Simulation summary

WMo2S6 in #8 | PW91 | computed smallest direct gap 1.329 eV
CdSn3O4 in #38, sheet, 2 layers | PBE+D3(BJ) | computed smallest direct gap 0.715 eV
GaBNP in R3m, (11-20) surface, 4.8 Å film | HSE06@PBE | computed smallest direct gap 1.372 eV
BiSbSe2Te in #160, sheet, 1 layer | hybrid DFT (HSE06) | computed smallest direct gap 1.557 eV; vs lab value: bulk BiSbSe2Te (tetradymite solid solution, R-3m): band gap 0.3 eV (77 K, scanning tunneling spectroscopy)
akimotoite (MgSiO3) in R-3, (11-20) surface, 4.8 Å film | DFT (PBE) | computed smallest direct gap 3.668 eV; vs lab value: bulk MgSiO3 (enstatite, Pbca): band gap 8.8 eV (300 K, normal-incidence specular reflectance)
CsCl-type TlI in Pm-3m, (110) surface, 11.9 Å film | HSE06@PBE | computed smallest direct gap 2.652 eV; vs lab value: bulk TlI (Cmcm): band gap 2.79 eV
WMoS3Te in #6, sheet, 1 layer | PBE0@PBE | computed smallest direct gap 2.771 eV
alpha-NaAlO2 in R-3m, (11-20) surface, 8.6 Å film | hybrid DFT (HSE06) | computed smallest direct gap 4.540 eV
BiSbS2I2 in #31 | r²SCAN+D3(BJ) | computed smallest direct gap 2.037 eV
Hf3S5Se in R3 | DFT (r2SCAN) | computed smallest direct gap 1.788 eV; vs lab value: Hf3S5Se (alloy, P-3m1): band gap 1.73 eV (300 K, optical absorption edge)
t-HfO2 | HSE06@PBE | computed smallest direct gap 6.481 eV; vs lab value: HfO2 (monoclinic, P21/c): smallest direct gap 5.61 eV (powder, 300 K, diffuse reflectance)
FeB-type LaSi, (010) facet, 4.0 Å film | DFT (PBEsol) | computed smallest direct gap 0.373 eV